First-principles data

Crystal & Symmetry & System & Theory & Remark & Result & observed \\
\hline
LaNiBi & F$\bar{4}$3m, cubic & +3.6% shear strain between [001] and [110] & PBEsol & - & lowest optical phonon frequency at Γ (imaginary shown as negative) 108.8 cm⁻¹ & - \\
monoclinic RbAsS2 & Cc, monoclinic & - & PBEsol & - & calculated smallest valence-to-conduction band gap at the same k-point 1.987 eV & - \\
NiCu$_2$Sn$_2$ & P$\bar{6}$m2, hexagonal & +2.4% shear strain between [1-100] and [0001] & PBEsol & - & lowest optical phonon frequency at Γ (imaginary shown as negative) 86.77 cm⁻¹ & - \\
Ruddlesden–Popper Sr3Ti2O7 & I4/mmm & +2.25% shear strain between [100] and [001] & PBEsol & - & lowest optical phonon frequency at Γ (imaginary shown as negative) 82.76 cm⁻¹; average high-frequency dielectric constant 5.438; n$_∞$ (orientational average) 2.332 & unstrained Sr3Ti2O7 (I4/mmm): electronic permittivity = 4.7 (powder, infrared reflectivity fit) \\
α-Zr & P6$_3$/mmc, hexagonal & - & r2SCAN & - & lattice parameter a 3.241 Å; c-axis lattice parameter 5.167 Å; mass per unit volume 6.444 g/cc; average distance from each atom to its closest neighbor 3.190 Å; distance from zirconium to the closest atom in its first coordination shell 3.190 Å; longest center-to-vertex distance in the Zr coordination polyhedron 3.241 Å & a = 3.231, c = 5.148 Å (α, hcp, 298 K), density = 6.52 g/cm³ (hexagonal, single crystal, 298 K) \\
MoRu$_3$Si$_4$ & R3, rhombohedral & - & SevenNet-l3i5 (machine-learned potential) & without LO-TO splitting & highest optical phonon frequency at Γ 391 cm⁻¹ & - \\
Pt$_2$Cu$_2$AsPS$_4$ & Cm, monoclinic & at 12 GPa & HISS+SOC & - & calculated smallest valence-to-conduction band gap at the same k-point 1.918 eV & - \\
ordered Fr$_3$SeI$_{0.5}$Br$_{0.5}$ & P$\bar{6}$m2, hexagonal & -2% biaxial strain in the (0001) plane & DD-r²SCANH & - & calculated band gap E$_g$ 3.44 eV & - \\
quartz-type AlAsO$_4$ & - & +1.5% biaxial strain in the (0001) plane & HSE06 & - & volume 14.6 Å³ per atom & unstrained AlAsO4 (P3121): volume = 13.61 Å³/atom (173 K, diffraction) \\
InSbS3 & Cmc21 & -1.2% uniaxial strain along [010] & r²SCAN+D3(BJ)-ATM & - & volume 23.7 Å³ per atom & - \\
Sc2NbGaC & P4/mmm & - & HSE06 & - & electronic density of states near the Fermi level (within about 0.2 eV) 0.430 states/eV per atom; modulus of rigidity (Hill average) 100.2 GPa; E$_{Hill}$ 241.6 GPa; elastic stiffness constant C$_{11}$ 280.9 GPa; elastic stiffness constant C$_{12}$ 34.69 GPa; elastic stiffness constant C$_{13}$ 62.46 GPa & - \\
Zr$_2$SnPtS$_8$ & P3m1, trigonal & on the lattice of Ti2SnPtS8 & r²SCAN+rVV10 & - & lowest optical phonon frequency at Γ (imaginary shown as negative) 23.27 cm⁻¹ & - \\
Sc$_2$In$_2$S & R$\bar{3}$m, rhombohedral & - & r2SCAN & - & ΔE$_f$ -1.05 eV atom⁻¹ & - \\
SrAl$_2$P$_2$ & P6$_3$/mmc, hexagonal & - & PET-OMAD-S (machine-learned potential) & without LO-TO splitting & highest optical phonon frequency at Γ 413 cm⁻¹ & - \\
AgTl$_2$AlF$_6$ & Fm$\bar{3}$m, cubic & - & r2SCAN & - & volume 15.3 Å³ per atom & - \\
ordered LiMg$_{0.5}$Zn$_{0.5}$H$_3$ & R3, rhombohedral & - & vdW-DF2 & - & electron effective mass 0.41 m₀ & - \\
Ta$_2$WVC$_4$ & Pmm2, orthorhombic & - & LDA & - & volume 10.3 Å³ per atom & - \\
Mg$_2$HgZn$_3$Se$_6$ & P3m1, trigonal & - & PBEsol & - & hole effective mass (harmonic mean over directions) 0.239 m₀; modulus of rigidity (Hill average) 19.39 GPa; E$_{Hill}$ 52.08 GPa; elastic stiffness constant C$_{11}$ 85.71 GPa; elastic stiffness constant C$_{12}$ 41.00 GPa & - \\
CoPt2Al4 & R-3m & +2.4% biaxial strain in the (0001) plane & AM05 & - & electronic density of states near the Fermi level (within about 0.2 eV) 0.203 states/eV per atom; energy relative to the unstrained structure 16.47 meV per atom; mean in-plane normal stress in the tension-positive convention 7.452 GPa & - \\
Mg$_3$BN$_3$ & P4/mmm, tetragonal & at 10 GPa & LDA & - & elastic stiffness constant C$_{33}$ 341.0 GPa; elastic stiffness constant C$_{44}$ 3.14 GPa; polycrystalline Poisson's ratio ν (Hill average) 0.386 & - \\
VIr7 & Fm-3m & - & BEEF-vdW & - & ΔE$_f$ -0.22 eV atom⁻¹ & - \\
TaRhGe & F-43m & - & PET-OMat-S (machine-learned potential) & - & modulus of rigidity (Hill average) 56.51 GPa; E$_{Hill}$ 155.0 GPa; elastic stiffness constant C$_{11}$ 252.1 GPa; elastic stiffness constant C$_{12}$ 174.6 GPa; elastic stiffness constant C$_{44}$ 72.80 GPa; polycrystalline Poisson's ratio ν (Hill average) 0.371 & - \\
CuGaSeS & Cc, monoclinic & - & LDA & - & ΔE$_f$ -0.55 eV atom⁻¹ & - \\
Ti$_7$Ge & Pm$\bar{3}$, cubic & - & HSE06 & doubtful: it includes the strain energy of another functional's geometry & ΔE$_f$ -0.12 eV atom⁻¹ & - \\